First-principles data

baddeleyite TiO$_2$, (100) in-plane biaxial strain of +3% / DFT-PBEsol (remark: doubtful) / avg. in-plane stress (+ = tension): 8.260 GPa
GaInN$_2$ in Pmc2$_1$ / DFT-PBE / electron band mass: 0.05 m_e
α-Si$_3$N$_4$ in P31c, (0001) in-plane biaxial strain of -0.5% / GFN1-xTB (tight binding) / mean atomic volume: 11.4 Å3/atom [experiment: unstrained Si3N4 (P31c): volume = 10.49 Å³/atom (diffraction)]
layered Li2MnO3 in C2/m, -1.6% uniaxial strain along [010] / DFT (LDA) / calculated smallest valence-to-conduction band gap at the same k-point: 1.501 eV [experiment: unstrained Li2MnO3 (C2/m): optical gap = 2.03 eV (roughly, at an unstated temperature, from the optical absorption edge)]
AlRu in Pm-3m, constrained to the HfRu lattice / DFT-PBEsol / DOS within ~0.2 eV of E$_F$: 1.077 states/eV per atom / average v$_F$: 4.323 10⁵ m/s / Voigt–Reuss–Hill shear modulus: 51.85 GPa / aggregate Young's modulus Y (VRH): 123.3 GPa / elastic tensor component C$_{11}$: 125.1 GPa / elastic tensor component C$_{12}$: 36.66 GPa [experiment: unstrained AlRu (B2, Pm-3m): Young's modulus = 267 GPa]
Y$_4$CdAs$_4$S in R3m / PET-OMat-S (machine-learned potential) / minimum optical phonon frequency ω$_{min}$ at the Γ point (imaginary modes negative): 15.46 cm⁻¹
ZrGeSi2O8 in C2, -4.5% biaxial strain in the (100) plane, other dimensions held / GLLB-SC / electron band mass: 0.72 m_e
Sr$_2$ZrTiO$_6$ in I4/m, (110) in-plane biaxial strain of +3% / DFT-HSE06 / calculated bandgap: 3.88 eV
ZrTiN2 in P4/mmm, -1% uniaxial strain along [001] / DFT-PBEsol / DOS within ~0.2 eV of E$_F$: 0.394 states/eV per atom / average v$_F$: 7.697 10⁵ m/s / strain-induced change in total energy: 2.190 meV per atom / σ$_{uniaxial}$ (tensile > 0): -6.204 GPa
AlFeP2S6, 2D form, -1.2% uniaxial strain along the shortest lattice vector / DFT-PBEsol / E$_{vac}$ − E$_{VBM}$: 4.42 eV
ZrTaSi2 in Pmmm / PET-OMAD-S (machine-learned potential) (remark: without LO-TO splitting) / ω$_{max}$(Γ): 402 cm⁻¹
PdAu$_3$ in I4/mmm / vdW-DF-cx / DOS within ~0.2 eV of E$_F$: 0.330 states/eV per atom / average v$_F$: 9.058 10⁵ m/s